DFT results

GaTlO2 in Ima2 | DFT-r2SCAN | shear modulus: 19 GPa | Young's modulus: 54 GPa
Bi2Te3 in P-3m1 | r²SCAN+D4 | shear modulus: 14 GPa | Young's modulus: 35 GPa; vs lab value: Bi2Te3 (R-3m): shear modulus 18 GPa (polycrystal, 300 K, resonant ultrasound), Young's modulus 32.4 GPa (single crystal, bulk, nanoindentation)